First-principles data

W2GaC (R3m) | PBEsol | elastic constant C13 225.7 GPa | elastic constant C33 363.2 GPa | elastic constant C44 141.2 GPa | Poisson's ratio (Hill average) 0.319 | longitudinal speed of sound in a polycrystal 4.790 km/s | transverse speed of sound in a polycrystal 2.470 km/s
Mg4AuAg2 (R-3m) | r2SCAN | density of states within about 0.2 eV of the Fermi level 0.254 states/eV per atom
SrO2 (P42/mnm) | HSE06 | energy relative to the C2/c structure 82.04 meV/atom
Y3AlN (Pm-3m) | vdW-DF-cx | density of states within about 0.4 eV of the Fermi level 0.383 states/eV per atom | highest zone-centre vibration of the computed cell 433.4 cm⁻¹
Ru2CuAl3 (Cmmm), at 2.5 GPa | HSE06 | calculated band gap 0.00 eV
KSr2O6I (R-3) | r2SCAN | mean electron effective mass 0.60 m_e
half-Heusler TiPtGe (F-43m), +2% uniaxial strain along [001], other dimensions held | HSE06 | calculated smallest direct gap 2.530 eV | energy relative to the unstrained cell 5.301 meV/atom | uniaxial stress, positive in tension 4.477 GPa
RbHgScF6 (P312), +2.4% uniaxial strain along [11-20] | PBEsol | static dielectric constant 8.1
TiAuAl (Immm) | MACE-MPA-0 (machine-learned potential) | bulk modulus 114 GPa
LuRh2PtB (P4/mmm) | PET-OMat-S (machine-learned potential) | lowest optical phonon at the zone centre (negative if imaginary) 85.83 cm⁻¹
TiRuAl2 (F-43m) | MGGAC | hole mass (harmonic mean over directions) 0.592 m_e
YCo2Ge2 (I4/mmm), +1.5% biaxial strain in the (001) plane | PBEsol | volume 15.5 Å³/atom
Ga5Al2SbAs6 (R3m), +3% uniaxial strain along [11-20] | r2SCAN | energy relative to the unstrained cell 7.126 meV/atom | uniaxial stress, positive in tension 3.143 GPa
ScRhZn4 (F-43m) | r2SCAN | lattice constant a 7.007 Å | density 7.903 g/cm³ | mean distance to the nearest neighbour 2.610 Å | shortest distance from Sc to its first shell of neighbours 2.907 Å | longest distance from Sc to its first shell of neighbours 3.034 Å
KLuS2 (P-3m1) | mBEEF | volume 25.1 Å³/atom; vs observed: KLuS2 (R-3m): volume = 24.61 Å³/atom (301 K, diffraction)
Ca3CoC4 (C2/m) | HSE06 (remark: without LO-TO splitting) | highest zone-center phonon frequency 1679 cm-1